DFT results

PBE run on Sn2Ge2Se5O3, 2D sheet finished: theoretical band gap = 0.00 eV
PW91 run on perovskite KMgF3 [Pm-3m] finished: theoretical band gap = 7.36 eV
HSE06@PBE run on triclinic Hf2S2TeSe [P-1] finished: theoretical band gap = 0.94 eV
r2SCAN run on HfZr5CN5 [Cm] finished: theoretical band gap = 0.00 eV
PW91 run on rhombohedral RuNi intermetallic [R-3m], (10-10) surface, film thickness 3.8 Å finished: theoretical band gap = 0.00 eV
HSE06 run on lonsdaleite germanium(0001) surface, H-capped slab of thickness 6.7 Å finished: theoretical band gap = 1.09 eV
AM05 run on zinc diphosphide (ZnP2), (001) thin film, ~14 Å thick, outermost P replaced by As finished: theoretical band gap = 1.46 eV
MS2 run on trigonal yttrium scandate (YScO3) [P3m1] finished: theoretical band gap = 3.97 eV; vs experiment: YScO3 (amorphous): band gap = 6.0 eV (film)
PBE run on tetragonal barium tungstate(001) surface, film thickness 12.9 Å finished: theoretical band gap = 4.48 eV
PBEsol run on BN [F-43m], (110) surface, 7.7 Å film finished: theoretical band gap = 2.35 eV; vs experiment: bulk BN (cubic, F-43m): band gap = 6.4 eV
PBE run on CoSnO3 [R-3] finished: theoretical band gap = 0.00 eV
r2SCAN run on In2GaNAs2 [Imm2], (100) surface, 3.9 Å film finished: theoretical band gap = 1.79 eV
HSE06@PBE run on Be2Zn4TeS2Se3 [Cm] finished: theoretical band gap = 2.35 eV
LAK run on orthorhombic ordered W0.5Mo0.5O3 [Pmc21], 2D sheet, 2L finished: theoretical band gap = 0.88 eV
LDA run on Ti2Te2P, 2D sheet finished: theoretical band gap = 0.00 eV
vdW-DF run on cubic silver (Ag) [Fm-3m] finished: theoretical band gap = 0.00 eV; vs experiment: band gap = 0 eV (a metal, no gap)
LDA run on α-molybdenum monoboride(110) surface, film thickness 4.4 Å finished: theoretical band gap = 0.00 eV; vs experiment: bulk MoB (α, I41/amd): band gap = 0 eV (metallic, no gap)
HSE06@PBE run on rhombohedral GaAlO3 (gallium aluminum oxide) [R-3], (0001) surface, film thickness 13.3 Å finished: theoretical band gap = 5.57 eV; vs experiment: GaAlO3 (alloy, R-3c): band gap = 6.45 eV (film, XPS energy-loss onset)
PBE run on ZrGeO4 [I41/a] finished: theoretical band gap = 3.99 eV
PBEsol run on orthorhombic HfSnO4 (hafnium tin oxide) [Cmmm], (100) surface, film thickness 10.2 Å finished: theoretical band gap = 1.17 eV
optB88-vdW run on monoclinic Zr3TaSe8 (zirconium tantalum selenide) [P2/m], 2D sheet, 1 ML finished: theoretical band gap = 0.00 eV
RPBE run on ordered Mg0.75Cd0.25, (111) thin film, ~13 Å thick finished: theoretical band gap = 0.00 eV
LDA run on trigonal InAl2N3 (indium aluminum nitride) [P3m1], (11-20) surface, film thickness 6.5 Å finished: theoretical band gap = 1.26 eV
HSE03 run on Si3GeN4O2 [P1] finished: theoretical band gap = 5.39 eV